DFT results

We ran vdW-DF-C09 on BaRhPb3 [I4mm, tetragonal] and found that its calculated band gap is 0.00 eV.
When MoRh2 [I4/mmm, tetragonal] is calculated with MACE-MPA-0 (machine-learned potential) (remark: without LO-TO splitting), the highest zone-center phonon is 224 cm-1.
When Au5Cu3 [P4/mmm, tetragonal] is calculated with EAM (force field), the volume is 15.1 Å³/atom.
When Sr3Sc2O6 [I4/mmm, tetragonal] is calculated with r2SCAN+rVV10, the electron effective mass is 1.30 m_e.
We ran optB88-vdW on Re2VS4Se2 [P3m1] and found that its density of states within about 0.2 eV of the Fermi level is 0.746 states/eV per atom, its spin polarisation near the Fermi level is -13.76 % and its largest spin moment on one atom is 0.907 μB.
When CoPd2 [I4/mmm] is calculated with r2SCAN meta-GGA, the elastic constant C12 is 82.90 GPa, the elastic constant C13 is 133.2 GPa, the elastic constant C33 is 229.5 GPa, the elastic constant C44 is 92.31 GPa, the largest spin moment on one atom is 2.219 μB and the Poisson's ratio (Hill average) is 0.323.
We ran r2SCAN+D3(BJ) on VP2S6 [R3, rhombohedral] and found that its volume is 20.8 Å³/atom.
We ran DFT (PBEsol) on HfCoPdIn [P-43m] (remark: doubtful) and found that its density of states within about 0.4 eV of the Fermi level is 0.661 states/eV per atom and its largest spin moment on one atom is 0.937 μB.
When Ca2MgCo2 [Immm, orthorhombic] is calculated with PET-OMat-S (machine-learned potential), the bulk modulus is 51 GPa.
When PdNiSb4 [P4/mmm, tetragonal] is calculated with r2SCAN meta-GGA, the density of states within about 0.2 eV of the Fermi level is 0.304 states/eV per atom.
We ran r2SCAN meta-GGA on Ni8As2P [C2/m, monoclinic] (under biaxial strain of -0.8% in the (001) plane) and found that its density of states within about 0.4 eV of the Fermi level is 0.538 states/eV per atom, its energy relative to the unstrained cell is 1.090 meV/atom and its mean in-plane stress, positive in tension is -1.952 GPa.
We ran r2SCAN meta-GGA on Na3RbK2Bi2 [P3m1] and found that its formation energy is -0.44 eV/atom.
When Pb4HgSe5 [R-3m, rhombohedral] is calculated with GFN1-xTB (tight binding), the volume is 25.4 Å³/atom.
We ran SevenNet-l3i5 (machine-learned potential) on TiPtSi [P-62m, hexagonal] and found that its elastic constant C44 is 77.67 GPa, its Poisson's ratio (Hill average) is 0.342, its longitudinal speed of sound in a polycrystal is 5.185 km/s, its transverse speed of sound in a polycrystal is 2.543 km/s and its elastic Debye temperature is 344.9 K.
When C6H8N2O2Se [P21/c, monoclinic] (lattice fixed to that of C6H8N2O2S) is calculated with HISS, the calculated band gap is 4.13 eV.
We ran r2SCAN meta-GGA on Co6NiGe2Si2 [P3m1, trigonal] and found that its magnetic moment is 0.60 μB/atom.
We ran r2SCAN+D3(BJ) on WTi2S6 [P-6m2, hexagonal] and found that its formation energy is -1.24 eV/atom.
We ran GW (G0W0 from r2SCAN) on m-ZrO2 (strained +1.5% in shear between [010] and [100]) and found that its calculated band gap is 5.31 eV. In the lab, unstrained ZrO2 (P21/c) shows a band gap of 5.5 eV.
When K6Fe2O5 [Cm, monoclinic] is calculated with HSE06 hybrid DFT, the calculated band gap is 2.76 eV.
We ran DFT (PBEsol) on MnPt4Ni3 [I4/mmm] (remark: doubtful) and found that its magnetic moment is 0.70 μB/atom.
We ran HISS+SOC on CaTl2Se2O8 [R-3m, rhombohedral] (lattice fixed to that of SrTl2Se2O8) and found that its calculated smallest direct gap is 5.816 eV.
When CH4N2O [Pnma, orthorhombic] is calculated with rVV10 (remark: doubtful: two programs disagree under rVV10), the volume is 7.9 Å³/atom.
When C16H10HgN4O2 [P-1, triclinic] is calculated with rVV10, the hole mass (harmonic mean over directions) is 1.665 m_e.
We ran r2SCAN meta-GGA on VPdAu [Pmmm, orthorhombic] (-1% axial strain in the [001] direction) and found that its density of states within about 0.2 eV of the Fermi level is 0.695 states/eV per atom, its energy relative to the unstrained cell is 1.025 meV/atom and its uniaxial stress, positive in tension is -2.122 GPa.
When Mg2HfZrN4 [P2/m, monoclinic] (under biaxial strain of -2% in the (001) plane) is calculated with PET-OMAD-S+D3(BJ) (machine-learned potential), the energy relative to the unstrained cell is 12.83 meV/atom and the mean in-plane stress, positive in tension is -9.884 GPa.
We ran TASK on BaGe3O4 [P-62c, hexagonal] and found that its electron effective mass is 0.62 m_e.
When IrF4 [Fdd2, orthorhombic] (external pressure of 5 GPa) is calculated with SCAN+rVV10, the largest spin moment on one atom is 0.695 μB.
When AgAuCl4 [C2/m, monoclinic] (lattice fixed to that of AgAuBr4) is calculated with r2SCAN+D3(BJ), the mean distance to the nearest neighbour is 2.361 Å and the mean distance from the Cl site to its 2 nearest neighbours is 2.512 Å.
When BaPbTi2O6 [Amm2, orthorhombic] is calculated with HSE06 hybrid DFT, the calculated smallest direct gap is 3.711 eV.
When Ti2Co2SiGe [Pmc21] (Pmc21 order with 67% unlike pairs) is calculated with PET-OMat-S (machine-learned potential), the volume is 13.5 Å³/atom.
When Nb5Cu3 [P4/mmm, tetragonal] is calculated with r2SCAN meta-GGA, the volume is 15.6 Å³/atom.
When Ga2TeSe [P-6m2] is calculated with MACE-MPA-0+D3(BJ) (machine-learned potential), the bulk modulus is 32 GPa.